First-principles data

Calculations on rhombohedral ordered OsSi$_{0.75}$Ge$_{0.25}$ [R3, No. 146] with HSE06 (remark: without LO-TO splitting) yield a highest zone-center phonon of 481 cm-1.

With PBEsol, we obtain for cubic LiZrPdGa [F$\bar{4}$3m, No. 216] (remark: without LO-TO splitting) a highest zone-center phonon of 397 cm-1.

With r2SCAN, we obtain for orthorhombic MgScAlO$_4$ [Imma, No. 74] (remark: without LO-TO splitting) a highest zone-center phonon of 693 cm-1. Measurements on MgScAlO4 (alloy, R-3m) find a highest zone-centre phonon of 840 cm⁻¹ (polarised Raman scattering).

Calculations on Y2PtTe [R3m] with PBEsol (remark: without LO-TO splitting) yield a highest zone-center phonon of 191 cm-1.

With r2SCAN, we obtain for orthorhombic ordered Mg$_{0.5}$Cd$_{0.5}$Se [Pmc2$_1$, No. 26] (remark: without LO-TO splitting) a highest zone-center phonon of 287 cm-1.

With r2SCAN, we obtain for rhombohedral Ca$_3$Zn$_3$BiAs$_2$H$_3$ [R3, No. 146] (remark: without LO-TO splitting) a highest zone-center phonon of 1352 cm-1.

With PET-OMAD-S (machine-learned potential), we obtain for tetragonal BeTlAlSe$_4$ [I$\bar{4}$, No. 82] (remark: without LO-TO splitting) a highest zone-center phonon of 481 cm-1.

With PBEsol, we obtain for rhombohedral InAl$_3$As$_2$Sb$_2$ [R3m, No. 160] (under 1.5 GPa pressure) (remark: without LO-TO splitting) a highest zone-center phonon of 370 cm-1.

Calculations on Sr4N2HI [R-3m] with PET-OMat-S (machine-learned potential) (remark: without LO-TO splitting) yield a highest zone-center phonon of 714 cm-1.

Calculations on orthorhombic K$_2$Li$_2$SnTe$_4$ [Fmm2, No. 42] (ε$_{biax}$ = +3.6% in the (001) plane, all other strains zero) with PBEsol (remark: without LO-TO splitting) yield a highest zone-center phonon of 340 cm-1.

Calculations on O3-sodium cobalt oxide [R$\bar{3}$m, No. 166] (biaxially strained by +2% in the (0001) plane) with PBEsol (remark: without LO-TO splitting) yield a highest zone-center phonon of 559 cm-1. Experiment gives unstrained NaCoO2 (R-3m) a highest zone-centre phonon of 586 cm⁻¹ (powder, Raman scattering).

With HSE06, we obtain for tetragonal CsRb$_2$ReO$_4$ [I$\bar{4}$, No. 82] (remark: without LO-TO splitting) a highest zone-center phonon of 875 cm-1.

Calculations on triclinic TiAgF$_6$ [P$\bar{1}$, No. 2] (biaxially strained by +1.5% in the (001) plane) with PBEsol (remark: without LO-TO splitting) yield a highest zone-center phonon of 619 cm-1.

With PBEsol, we obtain for hexagonal Sc$_3$Ir$_2$In$_3$ [P$\bar{6}$2m, No. 189] (remark: without LO-TO splitting) a highest zone-center phonon of 244 cm-1.

Calculations on cesium silver bismuth chloride double perovskite (biaxially strained by -2.4% in the (001) plane) with r2SCAN (remark: without LO-TO splitting) yield a highest zone-center phonon of 294 cm-1. Measurements on unstrained Cs2AgBiCl6 (Fm-3m) find a highest zone-centre phonon of 280 cm⁻¹ (single crystal, Raman spectroscopy at 532 nm).

Calculations on trigonal SrCa$_2$N$_2$ [P$\bar{3}$m1, No. 164] with PBEsol (remark: without LO-TO splitting) yield a highest zone-center phonon of 395 cm-1.